Calculated properties

formula & symmetry & system & method & remark & mean atomic volume [Å³/atom] & experiment \\
\hline
monoclinic Sr4ScNbO8 & C2/m, No. 12 & +0.5% uniaxial strain along [010] & PET-OMAD-S (machine-learned potential) & - & 14.5 & - \\
hexagonal Mn3Sn & P6_3/mmc, No. 194 & spins alternating (0001) planes & DFT-PBEsol & - & 13.3 & - \\
rhombohedral AlTiCN & R3m, No. 160 & - & DFT-PBE & - & 9.6 & - \\
orthorhombic TiCu & Pmma, No. 51 & - & DFT-PBE & - & 14.4 & TiCu (P4/mmm): volume 14.08 Å³/atom (diffraction) \\
orthorhombic lead tin fluoride & C222_1, No. 20 & - & DFT (r2SCAN) & - & 17.5 & - \\
orthorhombic MgNi4O6 & Cmcm, No. 63 & - & PBE+U & - & 9.5 & - \\
hexagonal Ta2Nb3P5 & P-6m2, No. 187 & - & PET-MAD-S 1.6 (machine-learned potential) & - & 15.9 & - \\
cubic yttrium sesquicarbide & I-43d, No. 220 & -1.5% uniaxial strain along [111] & DFT (r2SCAN) & - & 14.0 & - \\
monoclinic SiGe5N8 & Pm, No. 6 & - & DFT-PBEsol & - & 12.2 & - \\
monoclinic BiInP2 & Cm, No. 8 & - & DFT-PBEsol & - & 24.9 & - \\
hexagonal Sn3Sb4 & P6_3/m, No. 176 & at 1.5 GPa & DFT-PBEsol & doubtful: the cell's symmetry or starting geometry may have kept it from a lower structure & 27.3 & - \\
rhombohedral VGe2Sb & R3m, No. 160 & +1.6% biaxial strain in the (0001) plane & PET-OMAD-S (machine-learned potential) & - & 19.3 & - \\
orthorhombic Ti2V4TaNbSi8 & Amm2, No. 38 & - & DFT (r2SCAN) & doubtful: it relaxed to a cell whose proportions differ from the given one's by over 8% & 14.1 & - \\
monoclinic InGaAl2As2Sb2 & Pm, No. 6 & +1.2% biaxial strain in the (001) plane & DFT-PBE & - & 28.9 & - \\
tetragonal Mg2Pb3Se5 & I4/mmm, No. 139 & +0.8% uniaxial strain along [100] & PET-OMat-S (machine-learned potential) & - & 27.0 & - \\
CuPt-ordered InGaAs2 & R3m, No. 160 & - & MACE-MPA-0 (machine-learned potential) & - & 26.8 & - \\
LiAuSb & P4/nmm & - & r2SCAN+D3(BJ) & - & 21.8 & - \\
Ge5S2Se3 & R-3m & - & DFT (LDA) & - & 20.6 & - \\
orthorhombic CdHgSeTe & Pmm2, No. 25 & -1% biaxial strain in the (001) plane & DFT-PBE & - & 33.0 & - \\
tetragonal Ba2ZrPbO6 & P4/mmm, No. 123 & - & DFT (r2SCAN) & - & 15.4 & - \\
monoclinic W2Se3S & Cm, No. 8 & +3% biaxial strain in the (100) plane & r2SCAN+rVV10 & - & 20.9 & - \\
monoclinic WAsI & Pm, No. 6 & -3% biaxial strain in the (001) plane & rev-vdW-DF2 & - & 22.4 & - \\
orthorhombic W3MoSe8 & Pmm2, No. 25 & +1.5% uniaxial strain along [010] & PBE+D3(BJ) & - & 20.1 & - \\
monoclinic SrTiGeO5 & P2_1/c, No. 14 & +1.2% biaxial strain in the (001) plane & rigid-ion Morse (force field) & doubtful & 13.3 & unstrained SrTiGeO5 (P21/c): volume 12.75 Å³/atom (diffraction) \\
tetragonal SnGeO2 & P4/nmm, No. 129 & - & DFT (LDA) & - & 15.2 & - \\
rhombohedral TiCrN2 & R-3m, No. 166 & - & DFT-PBEsol & - & 8.9 & - \\
In4PAs2Sb & P3m1 & P3m1 order with 40% unlike pairs & PET-MAD-S 1.6+D3(BJ) (machine-learned potential) & - & 28.8 & - \\
β-antimony tetroxide & - & +3% uniaxial strain along [100] & PET-OMAD-S+D3(BJ) (machine-learned potential) & - & 12.6 & unstrained SbO2 (C2/c): volume 12.66 Å³/atom (diffraction) \\
monoclinic Si5GeN8 & Pm, No. 6 & +4.5% biaxial strain in the (001) plane & GFN1-xTB (tight binding) & - & 12.2 & - \\
LaTaO4 & P-4m2 & - & DFT-PBE & - & 12.8 & LaTaO4 (Cmc21): volume 13.61 Å³/atom (diffraction) \\
trigonal TaMo3S4Se4 & P3m1, No. 156 & -1% biaxial strain in the (0001) plane & GFN1-xTB (tight binding) & doubtful: it relaxed to a cell whose proportions differ from the given one's by over 8% & 18.3 & - \\
trigonal rhodium aluminide & P3m1, No. 156 & - & DFT-PBEsol & - & 14.2 & - \\